{"formula": "In2BiSbO8", "sg": "Immm, No. 71", "xc": "PBEsol", "min. optical phonon freq. at Γ (imag. as negative) [cm⁻¹]": 67.00}
{"formula": "ordered Cd0.8Hg0.2S0.6Te0.4", "sg": "R3m, No. 160", "xc": "Stillinger-Weber (force field)", "remark": "without LO-TO splitting", "maximum zone-center phonon frequency (no LO-TO splitting) [cm⁻¹]": 353}
{"formula": "selenium disulfide", "sg": "P1, No. 1", "xc": "SCAN+rVV10", "mean atomic volume [Å3/atom]": 27.3}
{"formula": "barium yttrium oxide (Ba3Y4O9)", "sg": "R3, No. 146", "xc": "evGW0@PBEsol", "computed E_gap [eV]": 5.07, "observed": "band gap = 5.59 eV (powder, diffuse reflectance)"}
{"formula": "Au-Pd-Al compound AuPd2Al4", "sg": "Cmmm, No. 65", "xc": "optB88-vdW", "heat of formation [eV per atom]": -0.64}
{"formula": "Cd2Hg2S3Te", "sg": "Pc", "xc": "r²SCAN+D4", "mean atomic volume [Å3/atom]": 27.5}
{"formula": "ordered PbS0.25Se0.75", "sg": "P4/mmm, No. 123", "xc": "r2SCAN", "heat of formation [eV per atom]": -0.68}
{"formula": "rubidium iron bromide (Rb2FeBr4)", "sg": "I4/mmm, No. 139", "xc": "PBEsol", "remark": "not the ground state", "min. optical phonon freq. at Γ (imag. as negative) [cm⁻¹]": 19.39}
{"formula": "Cu3AsSe4", "sg": "P-43m, No. 215", "xc": "HSE06", "min. optical phonon freq. at Γ (imag. as negative) [cm⁻¹]": 55.89}
{"formula": "Ba5Ga", "sg": "P4/mmm", "xc": "MACE-MPA-0 (machine-learned potential)", "mean atomic volume [Å3/atom]": 52.9}
{"formula": "La2S2HF", "sg": "P-6m2, No. 187", "xc": "PBEsol", "second-order elastic constant C33 [GPa]": 120.0, "second-order elastic constant C44 [GPa]": 53.00, "maximum zone-centre phonon frequency ω_max of the modelled cell [cm⁻¹]": 1013, "Poisson's ratio ν_H in the Hill approximation": 0.261, "longitudinal wave speed c_L in a polycrystal [km s⁻¹]": 5.389, "polycrystalline transverse sound velocity [km s⁻¹]": 3.064}
{"formula": "tetragonal zircon bismuth vanadate", "xc": "optB86b-vdW+U", "computed E_g (direct) [eV]": 2.949}